Task: estimate the r2SCAN result for Al₂TaC₂ (space group #71) (under 3 GPa).
Answer: DOS near EF (about ±0.2 eV) 0.340 states/eV per atom

Task: estimate the HSE06 result for ordered PbZr₀.₅Ti₀.₅N₂ (space group #99) (same cell size and shape as Ba₂ZrTiN₄).
Answer: theoretical Eg^dir 1.042 eV

Experiment gives unstrained BiO2 (C2/c) a volume of 13.98 Å³/atom (diffraction).
Task: estimate the HSE06 result for BiO2 (space group C2/c) (+1.5% biaxial strain in the (100) plane).
Answer: average volume per atom 15.1 Å³/atom

Task: estimate the CAM-B3LYP result for Pb₃SnSe₃Te (space group #38) (remark: doubtful: the step to a band edge, which was taken from another method's bands, may not hold here).
Answer: median optical transition energy 4.981 eV

Q: What does PBEsol give for cubic Ag₃PO₄ (uniaxially strained by -1.6% along [001]) (remark: doubtful: the gap is so narrow that the bands may be crossed or inverted)?
A: The theoretical energy gap is 0.06 eV.

Task: estimate the r2SCAN result for MnFe₆Ge (space group #187) (uniaxially strained by +1.2% along [11-20]).
Answer: net magnetic moment μ 2.38 μB per atom

Q: What does PBEsol give for IrPtCo₆Si₄ (space group #6) (ε_biax = +1% in the (001) plane)?
A: The longest Ir bond length in the first coordination shell is 2.719 Å and the out-of-plane strain ε⊥ for the (001) orientation is -1.025 %.

Q: What does HSE06 give for RbPrSe₂ (space group #166) (under 0.5 GPa)?
A: The largest atomic spin magnetic moment is 1.988 μB.